Calculated properties

[PET-OMat-S (machine-learned potential)] PbCdTe₂ (R3̄m, No. 166): volume = 32.0 Å³/atom
[MACE-MPA-0 (machine-learned potential)] Si₉C (Imm2, No. 44): volume = 18.2 Å³/atom
[PBE+D3(BJ)] ZnGa2S4 (R-3m): volume = 20.1 Å³/atom
[PET-OMat-S (machine-learned potential)] R8 germanium: volume = 21.7 Å³/atom; vs expt.: Ge (Fd-3m): volume = 22.63 Å³/atom (diffraction)
[GGA-PBEsol] Pb3Sn2Se2S3 (C2/m): volume = 25.9 Å³/atom
[PET-MAD-S 1.6 (machine-learned potential)] Li8PNH2 (I-4): volume = 12.1 Å³/atom
[CHGNet 0.3.0 (machine-learned potential)] 2H-zinc sulphide: volume = 20.3 Å³/atom; vs expt.: volume = 19.81 Å³/atom (diffraction)
[SevenNet-0 (machine-learned potential)] Sr2AlNbO6 (P4/mmm): volume = 12.5 Å³/atom
[r²SCAN] M-yttrium tantalate (C2/c, No. 15): volume = 12.3 Å³/atom; vs expt.: YTaO4 (P2/c): volume = 12.22 Å³/atom (diffraction)
[GGA-PBEsol] Fe3Sn (P63/mmc): volume = 13.2 Å³/atom; vs expt.: volume = 13.98 Å³/atom (diffraction)
[rev-vdW-DF2] ZrMoSeTe₃ (Pm, No. 6): volume = 26.5 Å³/atom
[GGA-PBEsol] YScInN₃ (I4mm, No. 107): volume = 12.7 Å³/atom
[MACE-MPA-0 (machine-learned potential)] baddeleyite-type titania (P2₁/c, No. 14): volume = 10.0 Å³/atom; vs expt.: volume = 8.68 Å³/atom (diffraction)
[GGA-PBEsol] MnFeB₂ (Pmn2₁, No. 31): volume = 7.9 Å³/atom
[SevenNet-0 (machine-learned potential)] dipotassium oxide (P3̄, No. 147): volume = 22.5 Å³/atom; vs expt.: K2O (Fm-3m): volume = 22.22 Å³/atom (diffraction)
[PET-OMAD-S (machine-learned potential)] Au₅Sb (R32, No. 155): volume = 18.1 Å³/atom